Computed values

| Crystal | Symmetry | System | Method | Remark | Result | measured |
|---|---|---|---|---|---|---|
| ordered Mg₀.₅Zn₀.₅O | P3m1 | -1.5% isotropic strain within the (0001) plane | PBEsol | - | (0001) out-of-plane strain 1.661 % | - |
| SnTe | Fm-3m | on the lattice of GeTe | r2SCAN | - | VRH shear modulus G 34.53 GPa; VRH Young's modulus 92.24 GPa; c11 254.1 GPa; c12 13.25 GPa; c44 9.57 GPa; Poisson's ratio from the Hill-averaged bulk and shear moduli 0.336 | - |
| MnFePd | I4mm | +1.2% shear strain between [001] and [100] | PBE | - | calculated energy band gap 0.00 eV | - |
| Ta3Ti2C5 | C2/m | - | PBE | - | formation energy from the elements -0.80 eV per atom | - |
| AlB₃As₄ | P-6m2 | - | PBE+D3 | - | V/N 20.7 Å3/atom | - |
| BiSeBr | Pnma | - | GW (G0W0 from PBE) | doubtful: the step to a band edge, which was taken from another method's bands, may not hold here | calculated minimum vertical band gap 2.222 eV | BiSeBr (Pnma): smallest direct gap = 1.54 eV (film, room-temperature photoluminescence peak) |
| SrAl₂SnO₆ | P-3m1 | - | rSCAN | doubtful | reciprocal of the direction-averaged inverse hole effective mass 3.760 m_e | - |
| Mo₃RuCN₃ | P3m1 | - | PBE | - | D(E) averaged from about 0.2 eV below to about 0.2 eV above E_F 0.636 states/eV per atom | - |
| α-SnO | P4/nmm | started as Cmce (form 2) | LDA | doubtful: it includes the strain energy of another functional's geometry | formation energy from the elements -1.54 eV per atom | formation enthalpy = -68.4 kcal/mol, or -1.48 eV/atom (single crystal, 298 K) |
| ordered Zn₀.₅Cd₀.₅SnO₃ | Cm | - | PBE | doubtful | reciprocal of the direction-averaged inverse hole effective mass 2.054 m_e | - |
| Cs₂V₂O₅F₂ | C2/c | - | r2SCAN | - | total magnetic moment per atom 0.00 Bohr magnetons per atom | - |
| LiTl₂Bi₃Se₆ | C2/m | -1.5% isotropic strain within the (010) plane | HSE06@PBE | - | calculated minimum vertical band gap 1.041 eV | - |
| MgZn3S4 | P3m1 | +1% biaxial strain in the (0001) plane | PBEsol | - | V/N 20.3 Å3/atom | - |
| WMoPt2 | Pm | +4.5% uniaxial strain along [001] | r2SCAN | - | D(E) averaged from about 0.2 eV below to about 0.2 eV above E_F 0.720 states/eV per atom; strain energy 24.32 meV per atom; applied uniaxial stress (σ > 0 for tension) 9.829 GPa | - |
| MnTi₂O₄ | Fd-3m | - | PBE+U | - | total magnetic moment per atom 0.47 Bohr magnetons per atom | - |
| InNi₃ | I4/mmm | - | PBE | - | calculated energy band gap 0.00 eV | InNi3 (P63/mmc): band gap = 0 eV (a metal, no gap) |
| NaLaZr2O6 | Amm2 | - | HSE06@PBE | - | calculated minimum vertical band gap 5.654 eV | - |
| HfNb₃O₈ | Immm | - | r2SCAN | - | D(E) averaged from about 0.4 eV below to about 0.4 eV above E_F 0.425 states/eV per atom | - |
| sylvanite AuAgTe₄ | - | - | r2SCAN | doubtful: it includes the strain energy of another functional's geometry | formation energy from the elements -0.07 eV per atom | - |
| TiAl₁₂ | Im-3 | - | PBEsol | - | D(E) averaged from about 0.4 eV below to about 0.4 eV above E_F 0.541 states/eV per atom | - |
| MnTiO3 | R3c | +3% biaxial strain in the (0001) plane | rigid-ion Morse (force field) | - | V/N 11.2 Å3/atom | unstrained MnTiO3 (R-3): volume = 10.89 Å³/atom (diffraction) |
| TlAlBi₂ | P4/mmm | - | PBE | - | V/N 28.8 Å3/atom | - |
| ScBN2 | Cm | on the lattice of AlBN2 | PBE+D3(BJ) | - | calculated energy band gap 0.00 eV | - |
| ordered Sn₀.₅Ge₀.₂₅Si₀.₂₅ | P-4m2 | -0.5% isotropic strain within the (001) plane | PBE+D3 | doubtful: the k-mesh, or the interpolation on it, may be too coarse; without LO-TO splitting | ω_max(Γ) 316 cm^-1 | - |
| Ge₂BiSb₃Se₈ | C222 | - | RPBE | doubtful: it includes the strain energy of another functional's geometry | formation energy from the elements -0.11 eV per atom | - |
| skutterudite IrP₃ | - | - | PBEsol | doubtful: the gap is so narrow that the bands may be crossed or inverted | calculated energy band gap 0.06 eV | - |
| IrIn₃ | P4₂/mnm | - | PBE | - | D(E) averaged from about 0.4 eV below to about 0.4 eV above E_F 0.287 states/eV per atom | - |
| BaPd₂PSb | P4mm | - | PET-MAD-S 1.6 (machine-learned potential) | - | c44 24.34 GPa | - |
| ordered YSc₂.₅In₀.₅N₄ | P4/mmm | - | r2SCAN | doubtful | reciprocal of the direction-averaged inverse hole effective mass 0.387 m_e | - |
| La₃In₄Ge | I4/mcm | +1.5% isotropic strain within the (110) plane | CHGNet 0.3.0 (machine-learned potential) | - | V/N 29.0 Å3/atom | - |
| YSc₂N₃ | C2/c | - | PBEsol | - | formation energy from the elements -1.97 eV per atom | - |
| Au₅Cu₃Sn₈ | P2/m | uniaxially strained by +2% along [001] | PBEsol | - | unit cell dimension a 7.408 Å; unit-cell edge length b 4.195 Å; lattice parameter c 10.84 Å; density ρ 10.47 g cm⁻³; mean NN distance 2.708 Å; shortest Au–neighbor distance in the first coordination shell 2.610 Å | - |